DFT-PBEsol gives the LiNaH₄N₂ (010) surface (Fdd2) (film thickness 6.3 Å) a computed direct band gap of 2.248 eV. PBE+rVV10L gives a 2D sheet of MoWS₄ (Cm) (2 monolayers) a computed direct band gap of 1.663 eV. In the lab, bulk MoWS4 (alloy, P63/mmc) shows a smallest direct gap of 1.85 eV (photoluminescence). PBE0@PBE gives a 2D sheet of HfSSe (P3̄m1) (1-layer slab) a computed direct band gap of 3.276 eV. DFT-PBE predicts that the (010) surface plane of hafnium zirconate (HfZrO₄) (P2₁/m) (film thickness 3.6 Å) has a computed direct band gap of 3.741 eV.